Simulation summary

* GeSi3 [Cmcm]: r²SCAN lattice parameter along the a axis 7.765 Å, cell length b 10.98 Å, cell parameter along the c axis 3.883 Å, mass density 3.147 g/cm^3, mean nearest-neighbour distance 2.362 Å
* VCdAg2Te4 [I-42m]: HISS (remark: doubtful: it relaxed to a cell whose proportions differ from the given one's by over 8%) DOS near EF (about ±0.2 eV) 0.255 states/eV per atom, spin polarisation in the vicinity of the Fermi level 75.58 %, maximum spin magnetic moment on a single atom 2.092 μ_B
* Au3Ta [P4/mmm]: PBEsol phonon-limited in-plane resistivity ρab at 300 K 9.148 μΩ·cm, ρc (phonon-limited, 300 K) 16.38 μΩ·cm, λ 0.366, electron mean free path at 300 K 9.293 nm
* SnGe3 [P3m1]: LDA DOS near EF (about ±0.2 eV) 0.099 states/eV per atom
* GaAuNi2 [P4/mmm], +2.4% biaxial strain in the (001) plane: HSE06 volume per atom 13.2 A^3/atom
* BaSi6N8O [Imm2]: r²SCAN εs 11.7
* Al2Mo3W3 [P-4m2]: PET-OMat-S (machine-learned potential) lowest zone-centre optic mode frequency (negative when imaginary) 59.94 1/cm
* Ga2ZnSiO6 [P-3m1]: PET-MAD-S 1.6+D3(BJ) (machine-learned potential) volume per atom 10.7 A^3/atom
* CuRhRuTa [Pmmm]: MACE-MPA-0 (machine-learned potential) volume per atom 14.3 A^3/atom
* SnPb5Te6 [C2/m]: PBEsol orientationally averaged effective hole mass (harmonic average) 0.092 m0, Hill shear modulus 27.84 GPa, Young's modulus (Voigt–Reuss–Hill average) 69.23 GPa, Hill-averaged Poisson ratio 0.243, aggregate compressional wave velocity VP 3.195 km s⁻¹
* CsBrF2 [Pnnm], +1% biaxial strain in the (010) plane: PBEsol (remark: without LO-TO splitting) ω_max(Γ) 450 1/cm
* AuNi3 [Pm-3m]: MS-B86bl DOS near EF (about ±0.2 eV) 1.386 states/eV per atom, average vF 2.232 10⁵ m/s, spin polarisation in the vicinity of the Fermi level -77.43 %, maximum spin magnetic moment on a single atom 0.716 μ_B
* Sb3Al2PAs4 [R3m]: AM05 (remark: doubtful: it includes the strain energy of another functional's geometry) enthalpy of formation 0.04 eV atom⁻¹
* AlZnY2 [P4/mmm]: r²SCAN (remark: doubtful: two programs disagree under PBEsol) λ 0.322
* PbGa2Br6 [R3], -3% biaxial strain in the (0001) plane: HSE06+D3 strain perpendicular to the (0001) plane 0.924 %
* indium arsenate [I-4]: revTPSS (remark: doubtful: it includes the strain energy of another functional's geometry) enthalpy of formation -1.25 eV atom⁻¹; vs lab value: InAsO4 (phase not stated): formation enthalpy -233.8 kcal/mol, or -1.69 eV/atom (298 K)
* hexagonal WSi2 [P6222], +0.8% uniaxial strain along [11-20]: HSE06 calculated minimum direct energy gap 1.076 eV
* Pb4CdSe5 [I4/m]: HSE06 enthalpy of formation -0.60 eV atom⁻¹
* Al5P3As2 [R3m]: GFN1-xTB (tight binding) volume per atom 21.5 A^3/atom
* fluorite-type platinum dialuminide, +3.38% shear strain between [001] and [110]: vdW-DF-cx (remark: without LO-TO splitting) ω_max(Γ) 300 1/cm
* BaCaSi [Pnma]: PBEsol enthalpy of formation -0.46 eV atom⁻¹
* AuYOSe [P4/nmm]: r²SCAN volume per atom 18.3 A^3/atom
* SnZr2S5Se [P3m1]: rVV10 volume per atom 23.7 A^3/atom
* ThCdRb2Se4 [P2/m]: PBEsol transverse wave speed cT in a polycrystalline solid 1.612 km s⁻¹, Debye characteristic temperature from elastic data 171.9 K
* InAgAu4 [C2/m]: PBEsol DOS near EF (about ±0.2 eV) 0.321 states/eV per atom, Hill shear modulus 19.65 GPa, Young's modulus (Voigt–Reuss–Hill average) 56.36 GPa, orientationally averaged unscreened plasma frequency 7.763 eV, directionally averaged resistivity–mean free path product 9.758 10⁻¹⁶ Ω m², Hill-averaged Poisson ratio 0.434
* In4P2AsSb [P3m1], -1% biaxial strain in the (0001) plane: LDA volume per atom 27.3 A^3/atom
* half-Heusler PtHfGe: LDA stiffness matrix element C44 86.24 GPa, Hill-averaged Poisson ratio 0.327, aggregate compressional wave velocity VP 4.463 km s⁻¹, transverse wave speed cT in a polycrystalline solid 2.262 km s⁻¹, Debye characteristic temperature from elastic data 285.2 K
* TlLi2AsI6 [R-3], +2% uniaxial strain along [0001]: MS-B86bl calculated minimum direct energy gap 2.389 eV
* NiAu2F8 [C2/m]: BEEF-vdW volume per atom 15.1 A^3/atom; vs lab value: NiAu2F8 (P21/c): volume 13.89 Å³/atom (diffraction)
* Ga2InP2Sb [Imm2], -2.25% uniaxial strain along [010], other dimensions held: LDA strain energy 5.257 meV atom⁻¹, σ_uniaxial (tensile > 0) -3.103 GPa
* Sn2Si3C3 [Pm], +1% biaxial strain in the (100) plane, other dimensions held: PET-MAD-S 1.6 (machine-learned potential) lowest zone-centre optic mode frequency (negative when imaginary) 65.93 1/cm
* Zn2Li2Ca3P4 [P-3m1]: HISS calculated electronic band gap 1.92 eV